Calculated properties

According to GGA-PBEsol, chalcopyrite ZnSiAs2 (I-42d) (at 1 GPa) (remark: without LO-TO splitting) has a maximum zone-center phonon frequency (no LO-TO splitting) of 395 cm⁻¹. At the EAM (force field) level, Ag<sub>4</sub>Al<sub>3</sub> (Immm, no. 71) ((001) biaxial strain, ε = -1%) (remark: doubtful: it relaxed to a cell whose proportions differ from the given one's by over 8%; without LO-TO splitting) shows a maximum zone-center phonon frequency (no LO-TO splitting) of 266 cm⁻¹. At the rVV10 level, LaAlSb<sub>2</sub>S<sub>6</sub> (R3m, no. 160) (remark: without LO-TO splitting) shows a maximum zone-center phonon frequency (no LO-TO splitting) of 320 cm⁻¹. At the Tersoff (force field) level, GeSi<sub>3</sub> (P2/m, no. 10) ((010) biaxial strain, ε = -1.5%) (remark: without LO-TO splitting) shows a maximum zone-center phonon frequency (no LO-TO splitting) of 548 cm⁻¹. Experiment gives Si0.75Ge0.25 (diamond-type random alloy, Fd-3m) a highest zone-centre phonon of 502 cm⁻¹ (film, 300 K, Raman scattering). According to HSE06, HfTiMnCo (P4mm, no. 99) (remark: without LO-TO splitting) has a maximum zone-center phonon frequency (no LO-TO splitting) of 336 cm⁻¹. According to PET-MAD-S 1.6 (machine-learned potential), rock-salt GaTe (Fm-3m) (+4.5% shear strain between [001] and [110]) (remark: without LO-TO splitting) has a maximum zone-center phonon frequency (no LO-TO splitting) of 78 cm⁻¹. When unstrained GaTe (monoclinic layered, C2/m) is measured, the highest zone-centre phonon is 283 cm⁻¹ (single crystal, 300 K, micro-Raman). According to GGA-PBEsol, Sc2InAl2N5 (R3m) (remark: without LO-TO splitting) has a maximum zone-center phonon frequency (no LO-TO splitting) of 705 cm⁻¹. According to r²SCAN, TiNb<sub>2</sub>Mo<sub>3</sub> (Cmmm, no. 65) (remark: without LO-TO splitting) has a maximum zone-center phonon frequency (no LO-TO splitting) of 267 cm⁻¹. According to GGA-PBEsol, BeHg2Se2Te (Imm2) (remark: without LO-TO splitting) has a maximum zone-center phonon frequency (no LO-TO splitting) of 492 cm⁻¹. At the GGA-PBEsol level, TiRu<sub>2</sub>Ni (P4/mmm, no. 123) (remark: without LO-TO splitting) shows a maximum zone-center phonon frequency (no LO-TO splitting) of 262 cm⁻¹. At the SevenNet-0 (machine-learned potential) level, δ-tungsten mononitride ((10-10) biaxial strain, ε = -1%) (remark: without LO-TO splitting) shows a maximum zone-center phonon frequency (no LO-TO splitting) of 335 cm⁻¹. At the r2SCAN+D3(BJ) level, InSiTe3 (P-31m) (-2.4% uniaxial strain along [1-100], other dimensions held) (remark: without LO-TO splitting) shows a maximum zone-center phonon frequency (no LO-TO splitting) of 492 cm⁻¹. At the r²SCAN level, PdAuCoSn2 (P3m1) (remark: without LO-TO splitting) shows a maximum zone-center phonon frequency (no LO-TO splitting) of 212 cm⁻¹. According to PET-OMAD-S (machine-learned potential), Ga<sub>2</sub>Al<sub>3</sub>N<sub>5</sub> (R3m, no. 160) (remark: without LO-TO splitting) has a maximum zone-center phonon frequency (no LO-TO splitting) of 808 cm⁻¹. At the GGA-PBEsol level, mercury(II) molybdate (C2/c, no. 15) (remark: without LO-TO splitting) shows a maximum zone-center phonon frequency (no LO-TO splitting) of 911 cm⁻¹. According to r²SCAN, hafnium germanate (Cmmm, no. 65) ((001) biaxial strain, ε = +2%) (remark: without LO-TO splitting) has a maximum zone-center phonon frequency (no LO-TO splitting) of 788 cm⁻¹.